1. NiAs-type CrSb (P6<sub>3</sub>/mmc, hexagonal): r2SCAN ΔH<sub>f</sub> -0.15 eV atom⁻¹ [measured: formation enthalpy -6 kJ/mol (give or take 0.028, at 298 K, by direct synthesis calorimetry)]
2. BaAuBi (P63/mmc): r2SCAN net magnetization 0.00 μB per atom
3. Sc<sub>4</sub>SiTe<sub>2</sub> (I4/mcm, tetragonal): PBE net magnetization 0.25 μB per atom
4. InCl (Pnma, orthorhombic): HSE06 calculated energy band gap 1.71 eV
5. Zn(OH)F (P3m1): r2SCAN+rVV10 ΔH<sub>f</sub> -1.81 eV atom⁻¹
6. Ba<sub>4</sub>Lu<sub>2</sub>Ti<sub>2</sub>O<sub>11</sub> (R-3m, rhombohedral): HSE06 ΔH<sub>f</sub> -3.26 eV atom⁻¹
7. Sr<sub>4</sub>SbI<sub>5</sub> (Cmmm, orthorhombic): r2SCAN+rVV10 mass of iodine liberated in step 1 relative to initial sample mass 22.9 %
8. Rb<sub>2</sub>K<sub>4</sub>O<sub>3</sub> (C2/m, monoclinic): PBE-1/2 E<sub>g</sub>^dir − E<sub>g</sub> (PBE-1/2) 0.12 eV
9. KCoW<sub>2</sub>O<sub>8</sub> (P-3m1, trigonal): r2SCAN average volume per atom 15.5 Å^3/atom
10. Li<sub>2</sub>EuSiS<sub>4</sub> (I-42m, tetragonal): r2SCAN calculated energy band gap 0.79 eV
11. AcMn2Ge2 (I4/mmm): r2SCAN maximum local moment m<sub>max</sub> 3.76 μ_B, J<sub>s</sub> 0.00 T, magnitude of the spin polarization at the Fermi level 0.0 %, E(lowest non-FM order) − E(FM) -131 meV per magnetic atom
12. GdTaNb3C5 (R3m): r2SCAN maximum local moment m<sub>max</sub> 6.91 μ_B, J<sub>s</sub> 0.67 T, magnitude of the spin polarization at the Fermi level 2 %, E(lowest non-FM order) − E(FM) 6 meV per magnetic atom
13. TmPt2Sn (P63/mmc): PBE ΔH<sub>f</sub> -1.00 eV atom⁻¹
14. TaVCr (Imma): r2SCAN average volume per atom 14.3 Å^3/atom
15. Mo<sub>3</sub>Te<sub>3</sub>Br (R-3, rhombohedral): r2SCAN+rVV10 average volume per atom 25.9 Å^3/atom
16. Ru<sub>7</sub>B<sub>3</sub> (P6<sub>3</sub>mc, hexagonal), compare: mixture: PBE against the same mixture ΔE<sub>PBE</sub> vs. competing-phase mixture 63 meV/atom
17. PdClF (P2<sub>1</sub>/c, monoclinic): r2SCAN density 4.70 g/cm3, energy relative to competing phases 64 meV/atom, atomization energy per atom 3.07 eV atom⁻¹
18. Cs<sub>2</sub>FeAuF<sub>6</sub> (Fm-3m, cubic): HSE06 HSE06 band gap reduction on ferromagnetic spin alignment 0.20 eV, FM-state bandgap (HSE06) 2.95 eV
19. B1 PbTe: r2SCAN+rVV10 net magnetization 0.00 μB per atom
20. CsAgF<sub>5</sub> (P2<sub>1</sub>, monoclinic): r2SCAN+rVV10 ΔH<sub>f</sub> -1.70 eV atom⁻¹
21. Lu<sub>3</sub>O<sub>4</sub>Br (P4/mmm, tetragonal): PBE density 8.27 g/cm3, energy relative to competing phases 172 meV/atom, atomization energy per atom 6.38 eV atom⁻¹
22. Be<sub>3</sub>SiO<sub>5</sub> (P2<sub>1</sub>, monoclinic): r2SCAN ΔH<sub>f</sub> -2.90 eV atom⁻¹
23. Sr<sub>4</sub>SiI<sub>4</sub> (C2/m, monoclinic): HSE06 under pressure (with r2SCAN's cells and pressures) HSE06 volume deformation potential of the minimum direct band gap 3.37 eV
24. BeHCl (Cmc2<sub>1</sub>, orthorhombic): HSE06 calculated energy band gap 6.81 eV
25. Cs<sub>2</sub>KIrO<sub>6</sub> (Fm-3m, cubic): r2SCAN density 5.43 g/cm3, atomization energy per atom 3.78 eV atom⁻¹
26. RaAl<sub>2</sub>Se<sub>4</sub> (I422, tetragonal): r2SCAN+rVV10 density 4.74 g/cm3, energy relative to competing phases 7 meV/atom, atomization energy per atom 4.34 eV atom⁻¹
27. Ba3TiTe5 (P63/mcm): PBE maximum local moment m<sub>max</sub> 0.50 μ_B, J<sub>s</sub> 0.00 T, magnitude of the spin polarization at the Fermi level 0.0 %, E(lowest non-FM order) − E(FM) -18 meV per magnetic atom
28. Y2GaGe2 (Immm): r2SCAN average volume per atom 21.5 Å^3/atom
29. (N<sub>2</sub>S<sub>3</sub>)(AsF<sub>6</sub>)<sub>2</sub> (P1, triclinic): G₀W₀@r2SCAN, before the exciton calculated G0W0 band gap without excitonic effects 5.67 eV
30. Na2CdSe2 (Cc): r2SCAN+rVV10 ΔH<sub>f</sub> -1.04 eV atom⁻¹
31. LuMg<sub>2</sub>TaN<sub>4</sub> (P4<sub>1</sub>22, tetragonal): r2SCAN ΔH<sub>f</sub> -1.48 eV atom⁻¹
32. UO2Cl2 (Pnma): r2SCAN+rVV10 density 5.47 g/cm3, energy relative to competing phases -82 meV/atom, atomization energy per atom 5.51 eV atom⁻¹ [measured: density 5.43 g/cm³]